BiMnO3 in Pnma; PET-OMat-S (machine-learned potential) (remark: doubtful: it relaxed to a cell whose proportions differ from the given one's by over 8%); mean atomic volume 12.7 Å³ per atom
CoCuAl3 in R3m; DFT-PBEsol; mean atomic volume 13.6 Å³ per atom
HfZrTiN2 in Cm; DFT-r2SCAN; mean atomic volume 13.2 Å³ per atom
InAl2N3 in Pmn21; PET-MAD-S 1.6+D3(BJ) (machine-learned potential); mean atomic volume 11.9 Å³ per atom
Ti5IrGa2 in I4/mmm; DFT-PBEsol; mean atomic volume 15.1 Å³ per atom
TlLaInCuCl6 in R3; DFT-PBEsol; mean atomic volume 28.2 Å³ per atom
ordered Ta3W0.5Mo0.5 in I4/mmm; EAM (force field); mean atomic volume 17.3 Å³ per atom
Ti3AlO in Cmcm; DFT-r2SCAN; mean atomic volume 13.7 Å³ per atom
SiO2 in P21/c; DFT-r2SCAN; mean atomic volume 14.2 Å³ per atom; vs lab value: SiO2 (P3121): volume = 12.58 Å³/atom (diffraction)
Ba2MgB2S6 in C2/m; DFT-HSE06; mean atomic volume 22.7 Å³ per atom
Zr3Pt2PdZn3 in P-62m; DFT-r2SCAN; mean atomic volume 17.3 Å³ per atom
TiNbCo2Cu in Pmc21; DFT-r2SCAN; mean atomic volume 13.4 Å³ per atom
MgC2 in P42/mnm; r2SCAN+rVV10; mean atomic volume 12.6 Å³ per atom
Sr8S2TeSe5 in Immm; DFT-PBEsol; mean atomic volume 29.7 Å³ per atom
Zr3AuC in Cmcm; DFT-PBEsol; mean atomic volume 17.6 Å³ per atom
Ba2SrAu3O6 in C2/m; DFT-PBEsol; mean atomic volume 21.5 Å³ per atom
SnPtS2Se2 in C2/m; rev-vdW-DF2; mean atomic volume 22.0 Å³ per atom
Sc3Sn4Si in P-6; PET-OMAD-S (machine-learned potential); mean atomic volume 22.1 Å³ per atom
Ag2In2GeO6 in C2/m; DFT-r2SCAN; mean atomic volume 14.6 Å³ per atom
ordered SnSe0.25S0.75 in Cm; rev-vdW-DF2; mean atomic volume 25.0 Å³ per atom
Na3CrSiCO7 in P2_1/m; r2SCAN+rVV10; mean atomic volume 11.3 Å³ per atom
Ti4Co5Ir3 in Pm; DFT-PBEsol; mean atomic volume 12.7 Å³ per atom
La6Ni4N6Sb3P in Amm2; DFT-PBEsol; mean atomic volume 17.2 Å³ per atom
Al2Te3 in Cc; SevenNet-l3i5 (machine-learned potential); mean atomic volume 33.1 Å³ per atom
SrSnO3 in R-3c; DFT-r2SCAN; mean atomic volume 13.3 Å³ per atom; vs lab value: SrSnO3 (Pnma): volume = 13.13 Å³/atom (diffraction)
YAu4Ag2 in I4/mmm; DFT-r2SCAN; mean atomic volume 19.4 Å³ per atom
Cs2RbCrF6 in Fm-3m; r2SCAN+rVV10; mean atomic volume 18.8 Å³ per atom
La3MnGaS7 in P6_3; r2SCAN+rVV10 (remark: not the ground state); mean atomic volume 22.8 Å³ per atom; vs lab value: volume = 22.68 Å³/atom (diffraction)
Tl2HgGeTe4 in I-42m; DFT-r2SCAN; mean atomic volume 32.9 Å³ per atom; vs lab value: volume = 30.85 Å³/atom (175 K, diffraction)
As4SO3 in P1; HSE06+D3(BJ); mean atomic volume 17.8 Å³ per atom
ScAlV2O8 in I-4m2; DFT-HSE06; mean atomic volume 10.9 Å³ per atom
USiO4 in I41/a; MACE-MPA-0 (machine-learned potential); mean atomic volume 11.5 Å³ per atom; vs lab value: USiO4 (I41/amd): volume = 12.77 Å³/atom (diffraction)